## orthorhombic GeTe (Imm2)
HSE results
calculated E_g (direct): 0.85 eV

## rhombohedral KS6Ta3 (R32)
r²SCAN+rVV10 results
spectral width of the transparent region above the lowest plasmon frequency: 1.32 eV
spectral bandwidth of optical hyperbolicity: 0.75 eV
C* (CIE L*C*h): 8
CIE L*: 54
a* value: 2
b* (yellowness/blueness): -8

## PbFCl-type BaFI
r²SCAN results
ΔE_f: -3.20 eV per atom

## tetragonal Pt3Sr4 (P4/mmm)
r²SCAN results
ΔE_f: -0.76 eV per atom

## rhombohedral FP3Rb2Th2 (R-3m)
r²SCAN results
electronic contribution to the dielectric constant: 7.34
lowest zone-center optical phonon frequency: 44 cm^-1
ω_max(Γ) with LO–TO splitting: 305 cm^-1
ω_min of the polar optical modes: 78 cm^-1
static birefringence Δn(0): 1.70

## tetragonal InKTe2 (I4/mcm)
r²SCAN+rVV10 results
ΔE_f: -0.88 eV per atom

## hexagonal AsCV2 (P6_3/mmc)
phonons alone in r²SCAN, at 300 K results
300 K mean free path of conduction electrons: 4.4 nm

## SrCaAl4As4 (P-3m1), temperature: 300, grain: 50
r²SCAN+rVV10 results
phonon thermal conductivity κ_ph in the direction where it is highest, from the Boltzmann equation with r2SCAN at 300 K: 12.34 W/(m·K)
κ_L (avg., isotopically pure, 300 K, r2SCAN-BTE): 10.70 W/(m·K)
r2SCAN BTE 4ph share of heat-carrying phonon scattering at T = 300 K: 7 %
cutoff MFP giving half of the total lattice thermal conductivity at 300 K by the BTE with the r2SCAN meta-GGA: 44.7 nm
fraction of lattice thermal conductivity κ_L retained in 50 nm grains at 300 K in r2SCAN with van der Waals interactions: 49 %

## orthorhombic BiO4Rb3 (Pmn2_1)
r²SCAN+rVV10 results
volume per atom: 22.8 Å^3/atom

## triclinic AsNaSrTe3 (P1)
r²SCAN+rVV10 results
net spin moment: 0.00 μB per atom

## CHf2Sn MAX phase
r²SCAN results
slope of wavenumber versus pressure for the highest mode at the Brillouin zone centre: 4.58 cm⁻¹ per GPa
Gruneisen parameter of the highest-frequency Gamma-point phonon: 1.15
pressure slope dν/dP of the highest-wavenumber Raman band: 1.62 cm⁻¹ per GPa
lowest mode Grüneisen parameter among Γ-point phonons above 50 cm⁻¹: 0.80
hydrostatic bulk modulus: 147 GPa
maximum phonon frequency ω_max at the Gamma point (no NAC): 583 cm^-1

## rhombohedral SbSiTe3 (R-3)
r²SCAN+D4 results
ΔE_f: -0.14 eV per atom

## rhombohedral H3LiMg (R3c)
r²SCAN results
total (electronic + ionic) dielectric constant: 10.1

## tetragonal MgSnY (I4/mmm)
GGA-PBEsol results
ρ(300 K) for 8 nm × 8 nm wire: 37.9 μΩ·cm

## tetragonal AgAuPd2 (I4/mmm)
r²SCAN results
ΔE_f: -0.09 eV per atom

## NaNbO2 (P63/mmc)
r²SCAN results
calculated E_g (direct): 1.84 eV

## tetragonal Ag2Ra (I4_1/amd)
isotropic Eliashberg theory in PBEsol results
T_c (isotropic Migdal–Eliashberg): 0.0 K

## monoclinic Na2O7Si3 (P2_1/c)
the Bethe-Salpeter equation (on r²SCAN's bands, from G0W0's gap) results
calculated excitation energy of the lowest bright exciton (using the G0W0 quasiparticle gap): 6.89 eV

## monoclinic Be2Ga2O5 (P2_1)
r²SCAN results
crystallographic density D_x: 4.39 g/cc
cohesive energy E_c: 5.47 eV per atom

## trigonal O7Pr6Se2 (P31m)
r²SCAN results
electronic contribution to the dielectric constant: 4.71
lowest zone-center optical phonon frequency: 97 cm^-1
ω_max(Γ) with LO–TO splitting: 547 cm^-1
mean polar phonon frequency: 214 cm^-1

## rhombohedral N3OSc2Ti2 (R-3m)
the learned potential PET-MAD, at its own relaxed structure and not DFT's results
mean atomic volume of the MLFF-optimized structure: 10.31 Å^3/atom
ML-potential energy of formation for structures optimised with the same potential: -2.389 eV per atom
ΔE_MLIP vs. competing phases (all phases MLIP-relaxed): 31 meV atom⁻¹

## tetragonal B2Co2Y (I4/mmm)
r²SCAN results
volume per atom: 11.8 Å^3/atom
measured: volume 11.84 Å³/atom (diffraction)

## tetragonal H3TaV (P4/nmm), compare: mixture
RPBE results
GGA-RPBE atomic volume: 8.09 Å^3/atom
RPBE formation energy: -0.100 eV per atom

## CuAsTe2 (P3m1)
HSE results
ΔE_f: -0.02 eV per atom

## tetragonal LiNSr2Te (P4/mmm)
HSE results
volume per atom: 23.6 Å^3/atom

## TlPbSCl (P-1)
r²SCAN+rVV10 results
total (electronic + ionic) dielectric constant: 29.5

## AlICl4 (C2)
rev-vdW-DF2 results
ΔE_f: -1.15 eV per atom

## cubic AuSc (Pm-3m)
r²SCAN results
crystallographic density D_x: 10.37 g/cc
ΔE vs. competing phases: -51 meV atom⁻¹
cohesive energy E_c: 4.58 eV per atom
N(E_F): 0.59 per eV per atom

## La2ZnTiO6 (P21/c), temperature: 300, grain: 20
Boltzmann equation in r²SCAN results
directionally averaged lattice thermal conductivity κ_L at 300 K from the r2SCAN phonon BTE: 3.25 W/(m·K)
lowest directional κ_L at 300 K (r2SCAN, phonon BTE): 2.66 W/(m·K)
κ_L anisotropy (max/min) at 300 K from the r²SCAN phonon BTE: 1.40
mean relative spectral width of the phonon modes at 300 K from Boltzmann transport theory at the r²SCAN level: 3.9 %
coherence fraction κ_C/(κ_P + κ_C) at 300 K from r2SCAN BTE calculations: 16 %
lattice contribution to the thermal conductivity κ_lat (300 K, 20 nm grains, r2SCAN): 1.7 W/(m·K)

## monoclinic AsIrSb (P2_1/c)
HSE results
calculated band gap: 0.58 eV
measured: AsIrSb (phase not stated): band gap 0.4 eV (ceramic, thermal gap, approximate, from data up to 800 K, resistivity vs temperature)

## orthorhombic BaSe3Ti (Cmc2_1)
r²SCAN+rVV10 results
volume per atom: 25.8 Å^3/atom

## orthorhombic ordered Sn0.5Ge0.5S (Pmn2_1)
r²SCAN results
calculated Kane energy at the minimum direct band gap: 0.64 eV
calculated optical absorption edge minus bandgap: 0.43 eV